Calculated properties

Hf<sub>7</sub>CdBaO<sub>16</sub>(2-1-13) [No. 146] was studied in r²SCAN, where its surface energy equals 0.99 J/m2.

FeNi5Al2 [P4/mmm] was studied in r²SCAN, where its volume equals 11.2 Å³/atom.

Within r²SCAN, InPtPd<sub>6</sub>(111) [No. 12] is found to have a surface energy of 1.66 J/m2.

Within GW (G0W0 from r2SCAN), Al<sub>2</sub>BeSiN<sub>4</sub> [No. 7] (start: r²SCAN) is found to have a calculated band gap of 7.30 eV.

Within r²SCAN, Al<sub>7</sub>AgSr<sub>2</sub> [No. 99] is found to have a bulk modulus of 62 GPa.

PtPb<sub>2</sub>O<sub>6</sub> [No. 136] was studied in r²SCAN, where its density equals 10.02 g/cm³, its energy above competing phases equals 38 meV/atom and its cohesive energy equals 4.00 eV/atom.

Within r2SCAN+rVV10, the (110) surface of Cd4TeSe2S [I-42m] (against: CdS) is found to have a semilocal ionisation energy of 5.88 eV and a semilocal electron affinity of 4.80 eV.

Within r²SCAN, orthorhombic CoMnSi(101) [No. 62] is found to have a surface energy of 1.88 J/m2.

Within r2SCAN+rVV10, TlSc<sub>3</sub>N(111) [No. 221] is found to have a work function of 4.32 eV.

Within r²SCAN, MnPd4 [I4/m] is found to have a volume of 14.9 Å³/atom.

Within HSE06, BaGeN<sub>2</sub> [No. 64] is found to have a calculated band gap of 3.41 eV.

PbBaOTe(001) [No. 62] was studied in r²SCAN (remark: on (001), next to Ba, O and Pb), where its energy of H2's fragments side by side in r2SCAN equals 0.45 eV.

Sr3Al2As4 [C2/c] was studied in r²SCAN, where its volume equals 27.0 Å³/atom.

Within r²SCAN, CrNi2B4 [Immm] is found to have an energy of formation of -0.29 eV/atom.

Th<sub>2</sub>S<sub>3</sub>(101) [No. 62] was studied in r²SCAN, where its work function equals 3.77 eV.

Within r²SCAN, Mg3BiSb [P3m1] is found to have a density of 4.98 g/cm³, an energy above competing phases of 17 meV/atom and a cohesive energy of 2.39 eV/atom.

Within r2SCAN+rVV10, ZnKAs [No. 194] is found to have an energy of the cheapest swap of two unlike atoms of 2.73 eV.

ScSbS<sub>3</sub> [No. 160] was studied in optB86b-vdW, where its net moment equals 0.00 μB/atom.

Within r²SCAN, CaTiB<sub>2</sub>O<sub>6</sub> [No. 148] is found to have a volume of 10.4 Å³/atom.

Ag in an interstitial position in Tm<sub>3</sub>NdS<sub>6</sub> [No. 11] was studied in the study of a defect (r2SCAN, against HSE06's band edges), where its defect's formation energy in mid-gap, under the growth that favours it equals 0.40 eV and its mid-gap cost of interstitial Ag from its element equals 0.40 eV.

Pt<sub>5</sub>SiSb [No. 123] was studied in r²SCAN, where its net moment equals 0.00 μB/atom.

Within r²SCAN, PdCa<sub>4</sub>O<sub>6</sub> [No. 167] is found to have an electronic permittivity by r2SCAN of 4.67.

osarsite (OsAsS) [No. 14] was studied in r2SCAN+rVV10, where its volume equals 16.3 Å³/atom.

Within r²SCAN, alpha-Ca<sub>3</sub>N<sub>2</sub> (NM calculation) is found to have an energy of formation of -0.96 eV/atom. Experiment gives Ca3N2 (Ia-3) a formation enthalpy of -431 kJ/mol, or -0.893 eV/atom (298 K, Barin thermochemical tables).